intermetallic Mo3Rh (space group Immm, orthorhombic) was studied in DFT-PBEsol, where its electronic DOS in a window of about ±0.2 eV centered on the Fermi energy equals 0.979 states/eV per atom, its mean carrier speed at the Fermi energy equals 3.711 10⁵ m/s, its G_H equals 75.84 GPa, its VRH-averaged elastic modulus E equals 208.4 GPa, its Drude ħω_p (rms average over x, y and z) equals 5.609 eV and its orientation-averaged ρλ product equals 7.557 10⁻¹⁶ Ω m².
K2Li4LaAcAs4 (space group C2/m) (+0.5% biaxial strain in the (001) plane) was studied in DFT-PBEsol, where its V/N equals 24.8 Å^3/atom.
Li2GeS3 (space group Imm2, orthorhombic) was studied in DFT-PBEsol (remark: without LO-TO splitting), where its top zone-centre optical mode equals 428 cm^-1.
rhombohedral perovskite LaNiO3 was studied in DFT-r2SCAN, where its enthalpy of formation equals -2.50 eV atom⁻¹.
iron antimonide (FeSb2) (space group I4/mcm, tetragonal) was studied in PBEsol+SOC, where its magnetic moment equals 0.64 μB/atom.
intermetallic Pt7Ni2 (space group P-31m, trigonal) (at 5 GPa) was studied in DFT-r2SCAN, where its electronic DOS in a window of about ±0.2 eV centered on the Fermi energy equals 0.875 states/eV per atom and its largest local magnetic moment (spin contribution) equals 1.206 Bohr magnetons.
Within DFT-r2SCAN, rock-salt CrC is found to have a magnetic moment of 0.93 μB/atom.
ordered In0.25Ga0.75P0.5As0.5 (space group P3m1, trigonal) (at 2 GPa) was studied in DFT-PBEsol, where its minimum optical phonon frequency ω_min at the Γ point (imaginary modes negative) equals 45.20 cm^-1.
intermetallic La2IrNi (space group R3m, rhombohedral) was studied in r²SCAN+D3(BJ) (remark: without LO-TO splitting), where its top zone-centre optical mode equals 264 cm^-1.
Within DFT-PBEsol, intermetallic YScAg (space group I4mm, tetragonal) (remark: doubtful) is found to have an e-ph resistivity at 300 K (I ∥ ab) of 107.1 μΩ cm, a phonon-limited resistivity along the c axis at 300 K of 239.7 μΩ cm, an EPC constant λ of 0.811 and a 300 K electron mean free path of 1.144 nm.
Ba2ScBiO6 (space group Fm-3m) was studied in MACE-MPA-0 (machine-learned potential), where its G_H equals 73.86 GPa, its VRH-averaged elastic modulus E equals 182.9 GPa, its second-order elastic constant C11 equals 226.3 GPa, its second-order elastic constant C12 equals 61.43 GPa, its second-order elastic constant C44 equals 68.64 GPa and its polycrystalline Poisson's ratio ν (Hill average) equals 0.238.
Within vdW-DF-C09, ordered InP0.4As0.6 (space group Imm2, orthorhombic) is found to have a theoretical E_g of 0.00 eV. Experiment gives InP0.4As0.6 (alloy, F-43m) a band gap of 0.79 eV (film, 77 K, photoluminescence).
Within EV93, B5N2P2As (space group Imm2, orthorhombic) is found to have an average electron effective mass of 0.32 m_0.
ordered Mg0.25Zn1.75Si (space group P-43m, cubic) was studied in r²SCAN+D4 (remark: doubtful), where its electronic DOS in a window of about ±0.4 eV centered on the Fermi energy equals 0.200 states/eV per atom.
Within DFT-PBEsol, intermetallic PdAuIn2 (space group Fm-3m, cubic) is found to have an electronic DOS in a window of about ±0.2 eV centered on the Fermi energy of 0.252 states/eV per atom and a mean carrier speed at the Fermi energy of 10.99 10⁵ m/s.
Within r²SCAN+rVV10, ordered Sn0.25Ge0.75Te (space group P3m1, trigonal) is found to have an enthalpy of formation of -0.02 eV atom⁻¹.
Within SevenNet-0 (machine-learned potential), ordered Rb0.5Li0.5HCl2 (space group I422, tetragonal) is found to have a V/N of 22.7 Å^3/atom.
Within rev-vdW-DF2, intermetallic BaPdInAl2 (space group I4mm, tetragonal) is found to have an electronic DOS in a window of about ±0.2 eV centered on the Fermi energy of 0.529 states/eV per atom.
Rb3La3S3Te2Se (space group Cm, monoclinic) was studied in DFT-HSE06 (remark: doubtful), where its average electron effective mass equals 0.59 m_0.
Within DFT-PBEsol, strontium iridium iron boride (SrIrFeB2) (space group I-4m2, tetragonal) is found to have a magnetic moment of 0.09 μB/atom.
Within r²SCAN+rVV10, Cs2Ge2BrCl5 (space group Cm) is found to have a V/N of 30.5 Å^3/atom.
Within DFT-PBEsol, magnesium tantalum carbide (MgTa2C) (space group R3m, rhombohedral) is found to have a second-order elastic constant C13 of 69.89 GPa, a second-order elastic constant C33 of 235.8 GPa, a second-order elastic constant C44 of 84.12 GPa, a Drude ħω_p (rms average over x, y and z) of 2.248 eV, an in-plane Drude plasma frequency of 2.039 eV and a c-axis Drude plasma frequency of 2.615 eV.
Within DFT-PBEsol, intermetallic AuAg4In (space group P2/m, monoclinic) is found to have an electronic DOS in a window of about ±0.4 eV centered on the Fermi energy of 0.306 states/eV per atom.
InGaSe2Te (space group Cm) (-2.25% biaxial strain in the (001) plane) was studied in DFT (LDA), where its elastic strain energy equals 9.274 meV per atom and its mean biaxial stress (tension positive) equals -2.468 GPa.